DFT results

compound; space group; case; expt.; theory; remark; result
Sc2GeTe4; R-3m; -; -; HSE06; -; "computed lowest direct bandgap 1.53 eV; computed energy gap including spin-orbit interaction 1.13 eV"
Ga4HgSb4Te; Pmn2_1, No. 31; -; -; HSE06+D3; -; "computed lowest direct bandgap 0.82 eV; computed energy gap including spin-orbit interaction 0.58 eV; ρ_calc 6.34 g/cc; energy relative to competing phases 8 meV atom⁻¹"
AlLiF4; P2_1/c, No. 14; -; -; HSE06; -; computed lowest direct bandgap 10.28 eV
PbBi2Se4; R-3m; -; band gap = 0.32 eV; HSE06; -; computed lowest direct bandgap 0.90 eV
TaInSr2O6; I4/m, No. 87; -; TaInSr2O6 (P21/c): band gap = 3.84 eV (powder, diffuse reflectance); HSE06; -; computed lowest direct bandgap 5.92 eV
LTT CoLa2O4; -; -; -; r2SCAN+U; -; "computed lowest direct bandgap 2.39 eV; computed energy gap including spin-orbit interaction 2.37 eV"
GaAl(PO4)2; P3221; -; -; HSE06; -; computed lowest direct bandgap 7.18 eV
TaNbO4; P21/c; -; -; HSE06; -; "computed lowest direct bandgap 0.88 eV; computed energy gap including spin-orbit interaction 0.80 eV; ρ_calc 8.04 g/cc; energy relative to competing phases 72 meV atom⁻¹"
SnHgK2Se4; I-42m, No. 121; -; SnHgK2Se4 (tetragonal): band gap = 2.01 eV; HSE06; -; "computed lowest direct bandgap 2.47 eV; computed energy gap including spin-orbit interaction 2.34 eV"
Ba2GeTe2Se2; P21/m; -; -; HSE06; -; "computed lowest direct bandgap 1.57 eV; computed energy gap including spin-orbit interaction 1.40 eV"
UCaBa2O6; P2_1/c, No. 14; -; -; HSE06; -; computed lowest direct bandgap 4.15 eV
3R-TaSe2; R3m; -; -; r2SCAN+rVV10; -; computed lowest direct bandgap 0.29 eV
In2SrTe2Se2; Cccm, No. 66; -; -; HSE06; -; computed lowest direct bandgap 2.57 eV
ZnSc8In4O18; P3; no spin; -; r2SCAN; -; computed lowest direct bandgap 2.36 eV
tetragonal GeO2; -; -; band gap = 4.68 eV (rutile, 10 K, optical absorption), density = 6.239 g/cm³ (tetragonal, 298 K); HSE06; -; "computed lowest direct bandgap 3.82 eV; computed energy gap including spin-orbit interaction 3.82 eV; ρ_calc 6.25 g/cc; energy relative to competing phases -457 meV atom⁻¹"
KHTeOF4; P2_1, No. 4; -; -; HSE06; -; "computed lowest direct bandgap 6.97 eV; computed energy gap including spin-orbit interaction 6.71 eV"
TiZnBi2O6; Cm, No. 8; -; -; HSE06; -; computed lowest direct bandgap 3.71 eV
β-Rb2CO3; Pnma; -; -; HSE06; -; computed lowest direct bandgap 5.05 eV
NbBO4; I4_1/amd, No. 141; -; density = 5.27 g/cm³ (zircon type, X-ray density); HSE06; -; "computed lowest direct bandgap 4.33 eV; ρ_calc 5.29 g/cc; energy relative to competing phases -27 meV atom⁻¹"
monoclinic ScOF; -; -; -; HSE06; -; computed lowest direct bandgap 6.54 eV
half-Heusler SnAuSc; F-43m, No. 216; -; -; r2SCAN; -; computed lowest direct bandgap 1.02 eV
In4La2Ba6O15; Cc, No. 9; -; -; r2SCAN; -; computed lowest direct bandgap 3.08 eV
Mn2Y2O7; Fd-3m, No. 227; -; -; r2SCAN; -; computed lowest direct bandgap 2.12 eV
Sn2Te2Se; Pnma, No. 62; -; -; HSEsol; -; "computed lowest direct bandgap 0.27 eV; ρ_calc 6.47 g/cc; energy relative to competing phases 42 meV atom⁻¹"
MnCs2S2; Ibam, No. 72; -; -; HSE06; -; "computed lowest direct bandgap 3.61 eV; computed energy gap including spin-orbit interaction 3.40 eV"
RhSbTe; P2_13, No. 198; -; -; HSE06; -; "computed lowest direct bandgap 1.00 eV; computed energy gap including spin-orbit interaction 0.74 eV"
In24RuSi11S36; P1; -; -; HSE06; -; computed lowest direct bandgap 0.96 eV
Sr3AlAs3; Cmce; -; -; HSE06; -; "computed lowest direct bandgap 1.60 eV; computed energy gap including spin-orbit interaction 1.53 eV"
BaTm2Se4; Pnma; -; -; HSE06; 4f levels left out; computed lowest direct bandgap 2.10 eV
W2CuTmO8; P2/c, No. 13; -; -; HSE06; 4f levels left out; "computed lowest direct bandgap 2.24 eV; computed energy gap including spin-orbit interaction 2.01 eV"
V4Sr4O11; R-3m, No. 166; -; -; HSE06; -; computed lowest direct bandgap 2.14 eV
Al4CdSb4S; R3m, No. 160; -; -; HSE06; -; "computed lowest direct bandgap 1.34 eV; computed energy gap including spin-orbit interaction 1.12 eV"